Calculated properties

Calculations on copper pyroarsenate in #5 with SevenNet-l3i5 (machine-learned potential) (remark: not the ground state) yield a lowest optical phonon at the zone centre (negative if imaginary) of 56.14 cm⁻¹.

With PBEsol, we obtain for AlGaIn2Sb4 in #160 (+2% biaxial strain in the (0001) plane) a calculated band gap of 0.00 eV.

With optB88-vdW, we obtain for CoNi2 in #225 (remark: doubtful: it includes the strain energy of another functional's geometry) a formation energy of 0.58 eV per atom.

With PET-OMAD-S (machine-learned potential), we obtain for cuprite cuprous oxide (+2.4% biaxial strain in the (001) plane) a volume of 12.6 Å³ per atom. In the lab, unstrained Cu2O (Pn-3m) shows a volume of 12.96 Å³/atom (diffraction).

Calculations on an ultrathin sheet of BrClN2Zr2 with LDA yield a lowest optical phonon at the zone centre (negative if imaginary) of 97.22 cm⁻¹.

Calculations on IrNiSi4 in #166 with LDA yield a density of states within about 0.2 eV of the Fermi level of 0.228 states/eV per atom.

With PBEsol, we obtain for C4Ge4Si7Sn in #156 a lattice constant a of 3.529 Å, a lattice constant c of 23.70 Å, a density of 4.246 g/cm³ and a mean distance to the nearest neighbour of 2.067 Å.

Calculations on CuMnO2 in #12 with PBEsol (remark: not the ground state) yield a volume of 11.3 Å³ per atom. In the lab, it shows a volume of 11.38 Å³/atom (diffraction).